compound  space group  functional  volume [Å^3/atom]  experiment
rhombohedral SrCO3  R3m  r²SCAN  12.8  SrCO3 (Pnma): volume 12.76 Å³/atom (diffraction)
K3Nb3O6(BO3)2  P31m  HSE  13.2  volume 13.16 Å³/atom (diffraction)
orthorhombic KNaV2N4  Pmma  r2SCAN+rVV10  13.5  -
Ba2InS3Cl  Amm2  r2SCAN+rVV10  29.5  -
rhombohedral Lu2Se3  R-3c  optB86b-vdW  26.9  -
rhombohedral K4HgP2  R-3m  HSE  36.2  volume 35.78 Å³/atom (diffraction)
cubic MoSI  F-43m  r²SCAN  23.9  -
rhombohedral Hf2Ni9Be8  R-3m  r²SCAN  10.5  -
orthorhombic Mg7Sn2S11  Immm  r²SCAN  20.6  -
cubic CoRh2Te4  Fd-3m  GGA-PBE  23.0  -
monoclinic Ti(TeO3)2  P2_1  r2SCAN+rVV10  13.9  -
monoclinic Sr2LuTaN4  P2/m  HSE  14.2  -
KMnCl2F2  P4/mmm  r2SCAN+U  20.3  -
hexagonal TaI5  P6_3/mmc  optB86b-vdW  46.8  -
rhombohedral Cs2MgMnF6  R-3m  r2SCAN+U  16.5  -
bulk Janus 3R-MoSeS  -  r2SCAN+D4  19.3  -
trigonal Ge3SiI6  P3m1  r2SCAN+rVV10  34.1  -
hexagonal Th7Hg3  P6_3mc  DFT-LDA  28.9  -
HfMoI2Br5  P2/c  r2SCAN+U+rVV10  37.6  -
cubic NaFeO3  Pm-3m  r²SCAN  10.1  -
tetragonal MnZnGe  P4/nmm  r²SCAN  17.6  -
orthorhombic CsNiPO4  Pna2_1  r2SCAN+U  16.3  -
skutterudite CoAs3  -  GGA-PBE  17.6  volume 17.20 Å³/atom (diffraction)
rhombohedral Sr3Co3Te2O12  R3  r2SCAN+U  12.3  -